## GeSi5C5Sn (R3, #146), B_Si defect (site 2 of 3), 1 in 10
GGA-PBE results
ΔE_sub: 1.34 eV

## InGaAlP3 (010) surface (Cm, #8), 7.9 Å film
HSE06@PBE results
theoretical minimum direct energy gap: 2.264 eV

## Ag2O3 (silver(III) oxide) (Fdd2, #43)
MACE-MPA-0+D3(BJ) (machine-learned potential) results
ΔH_f: -0.09 eV/atom
experiment: formation enthalpy = 33.9 kJ/mol, or 0.0703 eV/atom (298 K)

## TaVP2 (010) surface (Imm2, #44), 9.9 Å film
r²SCAN results
remark: doubtful: it includes the strain energy of another functional's geometry
surface energy per unit area: 2.79 J m⁻²

## B3AlP2As2 (Cm), (010) surface, 8.5 Å film
LDA results
remark: doubtful: it includes the strain energy of another functional's geometry
surface energy per unit area: 1.19 J m⁻²

## A15 Nb3Ga (Pm-3n, #223), H_i× defect, 32-atom cell
r2SCAN+SOC results
electronic density of states near the Fermi level (within about 0.4 eV): 1.104 states/eV per atom

## Ru2Pt (R32)
GGA-PBE results
electronic density of states near the Fermi level (within about 0.4 eV): 1.131 states/eV per atom

## HfZr2N3 (P21/m), neutral N vacancy (next to 2 Hf and 4 Zr), 24-atom cell
GGA-PBEsol results
average outward displacement of the defect's nearest neighbors: 0.051 Å
maximum atomic displacement in the host lattice: 0.073 Å

## Ga4Se3S (P3m1, #156), under +2% of biaxial strain in the (0001) plane
PBE+D3(BJ) results
theoretical largest E_g near the Fermi energy: 0.498 eV
theoretical E_gap (HOMO-LUMO): 0.498 eV

## Ga2AuBi3 (11-20) surface (P6/mmm, #191), 5.4 Å film
GGA-PBE results
electron work function: 3.87 eV

## ilmenite nickel titanate (R-3, #148)
GGA-PBEsol results
remark: not the ground state
mean atomic volume: 9.8 Å³ per atom
experiment: volume = 10.11 Å³/atom (diffraction)

## CdZn4Se5 (I-4m2, #119)
PET-OMat-S (machine-learned potential) results
mean atomic volume: 24.8 Å³ per atom

## SnGe (Imm2, #44), In_Sn defect (site 1 of 5), 20% In
GGA-PBE results
remark: doubtful
electronic density of states near the Fermi level (within about 0.4 eV): 0.226 states/eV per atom

## xenotime yttrium phosphate
SevenNet-l3i5 (machine-learned potential) results
mean atomic volume: 12.3 Å³ per atom
experiment: volume = 11.87 Å³/atom (diffraction)

## TaW2N3 (10-10) surface (P-62c, #190), 8.7 Å film
GGA-PBE results
surface energy per unit area: 2.08 J m⁻²

## Ba3Ta2O8 (R-3m, #166)
HSE06@PBE results
theoretical E_gap: 6.09 eV

## anatase-type tin dioxide, Ti_Sn defect, 1 in 10
HSE results
theoretical largest E_g near the Fermi energy: 3.865 eV
theoretical E_gap (HOMO-LUMO): 3.865 eV
experiment: SnO2 (P42/mnm): band gap = 3.7 eV (n-type)

## Ga5AlN3P3 (P3m1, #156), v_Ga× defect (site 3 of 5), 48-atom cell, from the pure elements
MACE-MPA-0+D3(BJ) (machine-learned potential) results
E_form: 2.96 eV

## ZnS (zinc sulfide) (P4_2/mnm, #136)
r²SCAN results
mean atomic volume: 20.5 Å³ per atom
experiment: ZnS (4-layer polytype, P63mc): volume = 19.81 Å³/atom (diffraction)

## Sn2STe (010) surface (Cm, #8), 4.3 Å film
LDA results
remark: doubtful: it includes the strain energy of another functional's geometry
surface energy per unit area: 0.37 J m⁻²

## GaS (R-3m), sheet, 2 layers
r2SCAN+D3(BJ) results
E_vac − E_CBM: 3.57 eV

## TiNiSi2 (Pmmm, #47), vanadium-on-titanium substitution, 1 in 8
r²SCAN results
electronic density of states near the Fermi level (within about 0.4 eV): 0.487 states/eV per atom

## HfZrSi2O8 (I-4m2, #119), H_i× defect, 36-atom cell, from the pure elements
AM05 results
remark: doubtful: it includes the strain energy of another functional's geometry
E_form: 2.72 eV

## 3R-molybdenum diselenide (R3m, #160), 2D form, 3 layers
LDA results
remark: doubtful
ionization potential (IP): 5.10 eV

## GeBi2Se4 (R3m, #160)
r2SCANh results
theoretical largest E_g near the Fermi energy: 0.621 eV
theoretical E_gap (HOMO-LUMO): 0.621 eV

## δ-niobium dihydride
LDA results
electronic density of states near the Fermi level (within about 0.4 eV): 0.358 states/eV per atom

## WMo3O12 (Cm, #8), 2D form, 1 layer
rev-vdW-DF2 results
theoretical minimum direct energy gap: 2.068 eV

## SnGeO4 (100) surface (Cmmm, #65), 9.7 Å film
GGA-PBEsol results
surface energy per unit area: 1.24 J m⁻²

## CdI2-type MgI2 (P-3m1), sheet, 3 layers
LDA+SOC results
ionization potential (IP): 6.17 eV

## SiGeS4O12 (P-1, #2)
HSE06@PBE results
theoretical E_gap: 5.65 eV

## MgAl2 (I4/mmm, #139), Al_Mg× defect, 27-atom cell
r²SCAN results
electronic density of states near the Fermi level (within about 0.4 eV): 0.379 states/eV per atom

## BiSb3SeTe5 (Cm), sheet, 1 layer
PBE+D3(BJ) results
remark: doubtful
E_vac − E_CBM: 4.21 eV